DFT results

Q: What does DFT-PBE give for Ta2TiVC4 [C2/m] (+2% uniaxial strain along [010], other dimensions held)?
A: The density of states within about 0.2 eV of the Fermi energy is 0.418 states/eV per atom.

Task: estimate the SevenNet-l3i5 (machine-learned potential) result for Sc2GaAlO6 [P-6m2, No. 187] (+0.8% [0001] uniaxial strain).
Answer: atomic volume 11.0 Å^3/atom

Q: What does DFT-PBEsol give for CsPbBr2Cl [P4/mmm] (+1.6% biaxial strain in the (100) plane)?
A: The electron band mass is 0.21 mₑ.

Task: estimate the WC result for MgZnO2 [P3m1] (-1% biaxial strain in the (0001) plane).
Answer: strain energy per atom 1.513 meV/atom and half-trace of the in-plane stress tensor (compression negative) -2.061 GPa

Task: estimate the WC result for FeCoGa2 [P4/mmm, No. 123] (-3.6% [110] uniaxial strain).
Answer: magnetization M 0.10 μB/atom

Q: What does DFT-r2SCAN give for Cd5S4Se [Cm]?
A: The atomic volume is 26.1 Å^3/atom.

Q: What does DFT-PBE give for TiNbVN3 [C2/c, No. 15]?
A: The atomic volume is 9.8 Å^3/atom.

Task: estimate the PET-OMat-S (machine-learned potential) result for lacunar spinel Mo4AlS8 [F-43m, No. 216].
Answer: atomic volume 18.1 Å^3/atom
As measured, it has a volume of 17.65 Å³/atom (diffraction).